Computed values

We ran GGA-PBE on hexagonal GdSiB (P-6m2) and found that its bulk modulus K is 125 GPa.

When orthorhombic CuBe2BS4 (Pmn21) is calculated with r2SCAN meta-GGA, the cell volume per atom is 14.3 Å³ per atom.

When tetragonal cesium molybdenum chloride Cs2MoCl4 (P4/mmm) is calculated with HSE06 hybrid DFT, the theoretical electronic band gap is 3.38 eV.

We ran G0W0@r²SCAN, before the exciton on monoclinic Ti2N2BrCl (Pc) and found that its theoretical G0W0 band gap without excitonic effects is 3.76 eV.

We ran r2SCAN meta-GGA on monoclinic intermetallic Nb6Co4Al3 (C2/m) and found that its cell volume per atom is 14.8 Å³ per atom.

We ran HSE06 hybrid DFT on tetragonal barium platinum chloride BaPtCl4 (P42/mmc) and found that its theoretical electronic band gap is 3.08 eV.

We ran r2SCAN meta-GGA on hexagonal yttrium ruthenium boride YRu3B2 (P6/mmm) and found that its ρ_calc is 8.76 g cm⁻³, its E_coh is 6.40 eV atom⁻¹ and its Fermi-level density of states is 0.60 per eV per atom.

When KMn2Cd2P3 (R3m) is calculated with r²SCAN+rVV10, the cell volume per atom is 22.1 Å³ per atom.

We ran r²SCAN+U+rVV10 on Ba2CrO2(CO3) (Pmc21) and found that its maximum local magnetic moment is 2.96 μB, its net magnetization is 0.00 T and its energy by which FM order is favored over the best competing order is -98 meV per magnetic atom.

When Zr3Co4Sn (Im-3m) is calculated with r2SCAN meta-GGA, the formation energy from the elements is -0.26 eV atom⁻¹.

When HfSiO4 (I41/amd) is measured, the formation enthalpy is -2050 kJ/mol (powder, 298 K, drop solution calorimetry). We ran r2SCAN meta-GGA on reidite-type HfSiO4 and found that its formation energy from the elements is -3.38 eV atom⁻¹.

When tetragonal intermetallic YNi2Sn2 (I4/mmm) is calculated with r2SCAN meta-GGA, the formation energy from the elements is -0.44 eV atom⁻¹.